According to PBEsol, B2NP in Pmn21 has a cell parameter a of 2.864 Å, a lattice parameter b of 5.063 Å, a unit cell dimension c of 4.717 Å, a crystallographic density Dx of 3.233 g/cm3, an average nearest-neighbor distance ⟨dNN⟩ of 1.673 Å and a shortest P–neighbor distance in the first coordination shell of 1.868 Å.
At the PET-OMat-S (machine-learned potential) level, trigonal Co2In3 intermetallic in #164 (remark: without LO-TO splitting) shows a highest optical phonon frequency at Γ of 216 cm^-1.
At the HSE06+D3 level, triclinic SO2 in #1 (at 0.5 gigapascals) shows a mean atomic volume of 18.3 Å³/atom. When SO2 (Aea2) at ambient pressure is measured, the volume is 18.45 Å³/atom (143 K, diffraction).
According to HSE06, orthorhombic ZrV5 intermetallic in #65 (remark: doubtful: it relaxed to a cell whose proportions differ from the given one's by over 8%) has a mean atomic volume of 14.7 Å³/atom.
At the r2SCAN level, ScInS3 in R3c (on the lattice of ScBiS3) shows a lowest optical phonon frequency at Γ (imaginary shown as negative) of 68.47 cm^-1, an average high-frequency dielectric constant of 7.823 and a direction-averaged n(0) of 2.797.
At the LDA level, SrZrCu2 in P4/mmm (remark: doubtful: it includes the strain energy of another functional's geometry) shows a formation enthalpy of 0.08 eV per atom.
According to MGGAC, tetradymite-type Te2Bi2Se has a calculated electronic band gap of 0.90 eV. Measurements on Te2Bi2Se (R-3m) find a band gap of 0.3 eV (n-type).
According to PBEsol+DMFT, Ti in Pm-3n has a largest local d moment surviving at long times in the paramagnet of 0.463 μB, a largest instantaneous d-electron local moment of 1.723 μB and a quasiparticle mass enhancement of 1.354.
According to PBEsol, tetragonal AgCuTlInTe4 in #82 has a lowest optical phonon frequency at Γ (imaginary shown as negative) of 33.20 cm^-1.
At the PBEsol level, rhombohedral barium platinum silicide (Ba2PtSi) in #160 shows a formation enthalpy of -0.70 eV per atom.
According to HSE06, monoclinic K2Cd2OSe2 in #12 (-1.5% equibiaxial strain in (010)) (remark: without LO-TO splitting) has a highest optical phonon frequency at Γ of 596 cm^-1.
According to WC, RbAuICl in R3m has a mean atomic volume of 50.2 Å³/atom.
According to HSE06, La2Pd2GeAs in P-6m2 has a bulk modulus of 95 GPa.
According to PBEsol, monoclinic La3NOS2 in #12 has a static relative permittivity of 18.3.
At the r2SCAN level, Ca3BAsO3 in P63/mmc shows a mean atomic volume of 16.9 Å³/atom.
At the PBEsol level, orthorhombic calcium yttrium oxide (CaY2O4) in #63 shows a formation enthalpy of -3.41 eV per atom.
According to optB88-vdW, orthorhombic TiRh5 intermetallic in #65 (uniaxial [001] strain of +2%) has an electronic density of states near the Fermi level (within about 0.2 eV) of 1.139 states/eV per atom, a strain energy of 4.066 meV atom⁻¹ and a tension-positive uniaxial stress of 4.689 GPa.
According to LDA, triclinic HfS2Cl2 in #2 (remark: doubtful) has a hole effective mass (harmonic mean over directions) of 2.263 m_e.
According to WC, rhombohedral ordered Si0.5Ge0.5 in #166 (+2% equibiaxial strain in (11-20)) has a strain energy of 9.427 meV atom⁻¹ and a mean biaxial stress (tension positive) of 3.371 GPa.
At the r2SCAN+D3(BJ) level, AsSeCl in R3m shows a mean atomic volume of 24.1 Å³/atom.
At the PET-OMAD-S+D3(BJ) (machine-learned potential) level, LiICl2 in P63/mmc (remark: without LO-TO splitting) shows a highest optical phonon frequency at Γ of 312 cm^-1.
According to r2SCAN, orthorhombic InGaPSb in #25 (uniaxial [100] strain of +3%) has a mean atomic volume of 27.5 Å³/atom.
At the OFR2 level, orthorhombic La2AuAg3 intermetallic in #25 shows a mean atomic volume of 23.7 Å³/atom.
At the vdW-DF-cx level, VRh2Ag in Ama2 (remark: doubtful: it includes the strain energy of another functional's geometry) shows a formation enthalpy of -0.06 eV per atom.